## PbNb<sub>6</sub>S<sub>16</sub> in Amm2, pressure: 2 GPa
DFT-HSE06 results
calculated E<sub>g</sub>: 0.00 eV

## PdGe<sub>2</sub> in Cmce, constrained to the CoGe<sub>2</sub> lattice
DFT-PBEsol results
calculated E<sub>g</sub>: 0.00 eV

## Ga<sub>2</sub>TeSe<sub>4</sub> in C2/m
HSE06+D3 results
calculated E<sub>g</sub>: 1.88 eV

## Zr<sub>4</sub>Ti<sub>2</sub>NbBi in Amm2
HSE12s results
calculated E<sub>g</sub>: 0.00 eV

## Sb<sub>4</sub>SeS<sub>2</sub> in R-3m
optB86b-vdW results
calculated E<sub>g</sub>: 0.00 eV

## Ba<sub>3</sub>SrTaNbO<sub>9</sub> in P3m1, +3% biaxial strain parallel to (0001)
DFT-HSE06 results
calculated E<sub>g</sub>: 4.42 eV

## rhombohedral potassium niobate, -3% biaxial strain parallel to (11-20)
WC results
calculated E<sub>g</sub>: 1.73 eV

## ZnMoO4 in I41/a
vdW-DF-cx results
calculated E<sub>g</sub>: 1.41 eV
lab value: ZnMoO4 (wolframite, P2/c): band gap 3.22 eV

## BaSrCaRuO<sub>6</sub> in F-43m
PBEsol+DMFT results
remark: not the ground state
calculated E<sub>g</sub>: 0.00 eV

## carbon disulfide in Pbcn
GW (G0W0 from HSE06) results
calculated E<sub>g</sub>: 6.27 eV

## Ni<sub>3</sub>Al<sub>5</sub> in C2/m
DFT-PBEsol results
calculated E<sub>g</sub>: 0.00 eV

## CrPt<sub>6</sub>Cu in Fm-3m
PBEsol+SOC results
calculated E<sub>g</sub>: 0.00 eV

## Mn<sub>3</sub>Ge in Pm-3m, -3% uniaxial deformation along [001]
DFT-PBEsol results
calculated E<sub>g</sub>: 0.00 eV
lab value: unstrained Mn3Ge (phase not stated): band gap 0 eV (a metal, no gap)

## Cr<sub>6</sub>NiPt in Pm-3
DFT-HSE06 results
calculated E<sub>g</sub>: 0.00 eV

## K<sub>2</sub>BaSnI<sub>6</sub> in R3, pressure: 1 GPa
vdW-DF-C09 results
calculated E<sub>g</sub>: 2.90 eV

## Mo3Pt5 in P4/mmm
vdW-DF-cx results
calculated E<sub>g</sub>: 0.00 eV

## CrIn<sub>2</sub>Se<sub>2</sub>S<sub>2</sub> in Imma, FM spin arrangement
DFT-r2SCAN results
calculated E<sub>g</sub>: 0.00 eV

## Mg<sub>2</sub>LaAu<sub>2</sub>Ga<sub>2</sub> in R-3m, constrained to the Mg<sub>2</sub>HfAu<sub>2</sub>Ga<sub>2</sub> lattice
SCAN+rVV10 results
calculated E<sub>g</sub>: 0.00 eV

## ordered Mg<sub>0.25</sub>Cd<sub>0.75</sub>Te in P-4m2, constrained to the MgZn<sub>3</sub>Te<sub>4</sub> lattice
DFT-HSE06 results
calculated E<sub>g</sub>: 2.50 eV

## Fe<sub>4</sub>PtPd<sub>2</sub>Ni<sub>3</sub> in P4mm
r2SCAN+SOC results
calculated E<sub>g</sub>: 0.00 eV

## BaCuPO<sub>4</sub> in I-4
DFT-HSE06 results
remark: doubtful: it relaxed to a cell whose proportions differ from the given one's by over 8%
calculated E<sub>g</sub>: 3.22 eV

## Na<sub>2</sub>MnSiSe<sub>4</sub> in P-4
GW (G0W0 from r2SCAN) results
calculated E<sub>g</sub>: 3.16 eV

## Ni<sub>3</sub>PdPt<sub>4</sub>Pb<sub>4</sub> in Cm
SOGGA results
calculated E<sub>g</sub>: 0.00 eV

## hexagonal terbium(III) oxide
DFT-HSE06 results
remark: doubtful
calculated E<sub>g</sub>: 4.33 eV
lab value: Tb2O3 (Ia-3): band gap 3.7 eV

## PtNi<sub>3</sub>Se<sub>6</sub> in R3
M06-SX results
calculated E<sub>g</sub>: 0.00 eV

## LaYO3 in P-6m2
DFT-HSE06 results
calculated E<sub>g</sub>: 3.17 eV

## VPd<sub>2</sub> in Immm, +2% biaxial strain parallel to (010)
DFT (LDA) results
calculated E<sub>g</sub>: 0.00 eV

## MoCo<sub>4</sub>Al<sub>5</sub> in P4/mmm, -3% biaxial strain parallel to (100)
DFT-HSE06 results
calculated E<sub>g</sub>: 0.00 eV

## 1T-TaS2 in P-3m1, -2.25% uniaxial strain along [11-20]
r2SCAN+D3(BJ) results
calculated E<sub>g</sub>: 0.00 eV

## PtTaNbTe<sub>6</sub> in Cm, +1.5% biaxial strain parallel to (001)
r2SCAN+rVV10 results
calculated E<sub>g</sub>: 0.00 eV

## FeGe<sub>2</sub>F<sub>6</sub> in P-1, ε<sub>biax</sub> = -3% in the (001) plane, all other strains zero
DFT-HSE06 results
calculated E<sub>g</sub>: 3.08 eV

## layered perovskite K<sub>2</sub>SrTa<sub>2</sub>O<sub>7</sub>, under uniaxial strain of -3% in the [110] direction, other dimensions fixed
DFT-r2SCAN results
calculated E<sub>g</sub>: 2.63 eV
lab value: K2SrTa2O7 (I4/mmm): optical gap 3.8 eV (roughly, at an unstated temperature, by diffuse reflectance, on a powder)